First-principles data

CeNi2Si2 in I4/mmm by DFT-PBEsol -> volume 15 Å³/atom [experiment: volume 15.60 Å³/atom (diffraction)]
Co2B3 in P63/mmc by DFT-PBEsol -> volume 8 Å³/atom